Within GGA-PBEsol, a nanosheet of iron telluride (FeTe) is found to have a largest spin moment on one atom of 2.304 μB.

CsCl-type CaTl (Pm-3m) ([001]–[110] shear strain: +3.38%) was studied in PET-OMat-S (machine-learned potential) (remark: without LO-TO splitting), where its highest zone-center phonon equals 128 cm-1.

TaVSe5 (I4mm) (at 4 GPa) was studied in r²SCAN, where its density of states within about 0.2 eV of the Fermi level equals 0.571 states/eV per atom.

Within rSCAN, RuNiGe2 (P21/m) (+1.2% biaxial strain in the (001) plane) is found to have a volume of 14.3 Å³/atom.

cesium bismuth oxide (CsBiO2) (R-3m) was studied in PBE+D3(BJ), where its electron effective mass equals 0.32 m_e.

Within PET-OMat-S (machine-learned potential), NbMnSi (P-62m) (-1.5% biaxial strain in the (0001) plane) is found to have an energy relative to the unstrained cell of 3.183 meV/atom and a mean in-plane stress, positive in tension of -2.250 GPa.

Within EAM (force field), PdCoNi6 intermetallic (R-3m) (pressure: 20 GPa) is found to have a volume of 10.4 Å³/atom.

CrW2CN2 (Amm2) ([100] axis strained uniaxially by -1%) was studied in GGA-PBEsol, where its volume equals 9.4 Å³/atom.

AuF (I4/mmm) was studied in vdW-DF, where its density of states within about 0.2 eV of the Fermi level equals 0.961 states/eV per atom and its mean Fermi velocity equals 1.962 10⁵ m/s.

Within PET-OMAD-S (machine-learned potential), Zr3Si3N8 (P31c) is found to have a lowest optical phonon at the zone centre (negative if imaginary) of 74.24 cm⁻¹.

strontium titanium tin oxide (Sr2TiSnO6) (P4/mmm) was studied in LDA, where its lattice constant a equals 3.949 Å, its lattice constant c equals 7.865 Å, its density equals 5.928 g/cm³ and its mean distance to the nearest neighbour equals 2.102 Å.

tantalum molybdenum nitride (TaMoN2) (P3m1) was studied in r²SCAN, where its formation energy equals -0.85 eV/atom.

ordered Sc0.5In0.5N (R-3m) was studied in PBE+D2 (remark: doubtful: it includes the strain energy of another functional's geometry), where its formation energy equals -0.87 eV/atom.

In experiments on ZrSi (Pnma), a = 6.993, b = 3.784, c = 5.3 Å (powder, Debye-Scherrer XRD, on the paper's own axes). In experiments on unstrained ZrSi (B27, Pnma), the density is 5.69 g/cm³ (calculated from X-ray cell). Within GGA-PBEsol, FeB-type ZrSi ((001) plane strained biaxially by -1.6%) is found to have a lattice constant a of 6.837 Å, a lattice constant b of 3.715 Å, a lattice constant c of 5.323 Å, a density of 5.862 g/cm³, a mean distance to the nearest neighbour of 2.559 Å and a shortest distance from Si to its first shell of neighbours of 2.433 Å.

In the lab, unstrained Ca2RuO4 (Pbca) shows a volume of 12.69 Å³/atom (diffraction). calcium ruthenium oxide (Ca2RuO4) (Cmce) ((001) plane strained biaxially by -2%) was studied in PET-OMat-S (machine-learned potential), where its volume equals 12.5 Å³/atom.

When unstrained Mg2SiO4 (Fd-3m) is measured, the volume is 9.36 Å³/atom (diffraction). Mg2SiO4 (Fd-3m) (-2.4% uniaxial strain along [110]) was studied in MACE-MPA-0+D3(BJ) (machine-learned potential), where its volume equals 9.4 Å³/atom.

ordered Ba0.5Ca0.5Sb2 (Pm) ((001) plane strained biaxially by +0.8%) was studied in GGA-PBE (remark: doubtful), where its density of states within about 0.2 eV of the Fermi level equals 0.233 states/eV per atom.

Within PET-OMat-S (machine-learned potential), sphalerite (ZnS) (-3.6% equibiaxial strain in (001), other strain components zero) is found to have an energy relative to the unstrained cell of 27.00 meV/atom and a mean in-plane stress, positive in tension of -6.444 GPa.

A nanosheet of lead oxide (PbO) was studied in GLLB-SC, where its electron effective mass equals 0.43 m_e.

YGa4BN6 (P3m1) was studied in LDA, where its hole mass (harmonic mean over directions) equals 1.143 m_e.

Within LDA, PtCuSn2 intermetallic (P-3m1) ((0001) plane strained biaxially by +2%) is found to have a volume of 19.0 Å³/atom.

lanthanum lutetium aluminum oxide (LaLuAl2O6) (R32) was studied in revTPSS (remark: doubtful: it includes the strain energy of another functional's geometry), where its formation energy equals -3.37 eV/atom.

tantalum phosphide (TaP) (P-6m2) ((0001) plane strained biaxially by +1.2%) was studied in GGA-PBE, where its volume equals 16.2 Å³/atom.

lithium mercury tin antimonide (LiHgSnSb2) (P-4m2) was studied in GGA-PBEsol (remark: doubtful: it includes the strain energy of another functional's geometry), where its formation energy equals -0.07 eV/atom.

W3MoS2Se6 (P3m1) (-3% [1-100] uniaxial strain, lateral dimensions fixed) was studied in GFN1-xTB (tight binding), where its energy relative to the unstrained cell equals 9.761 meV/atom and its uniaxial stress, positive in tension equals -5.859 GPa.

CuAl intermetallic (Pm-3m) was studied in LDA, where its density of states within about 0.2 eV of the Fermi level equals 0.325 states/eV per atom and its mean Fermi velocity equals 9.017 10⁵ m/s.

Fe2CoNi (Pmmm) (-2% biaxial strain in the (001) plane) was studied in EAM (force field), where its volume equals 11.1 Å³/atom.

ordered Sn0.2Si0.8C (P3m1) was studied in GFN1-xTB (tight binding) (remark: without LO-TO splitting), where its highest zone-center phonon equals 876 cm-1.

rubidium manganese iron oxide (Rb6MnFeO5) (Cm) was studied in PBE+U, where its volume equals 24.1 Å³/atom.

MgCd3O4 (P3m1) was studied in GGA-PBEsol, where its density equals 5.804 g/cm³, its mean distance to the nearest neighbour equals 2.113 Å, its lattice constant a equals 3.523 Å, its lattice constant c equals 22.65 Å and its mean distance from the Cd site to its 4 nearest neighbours equals 2.181 Å.

Within GGA-PBE, lead titanium tin oxide (Pb2TiSnO6) (Fm-3m) is found to have a volume of 13.2 Å³/atom.

Within GGA-PBE, zirconium nickel arsenide (Zr4Ni3As8) (P-4m2) is found to have a lattice constant a of 3.827 Å and a lattice constant c of 17.69 Å.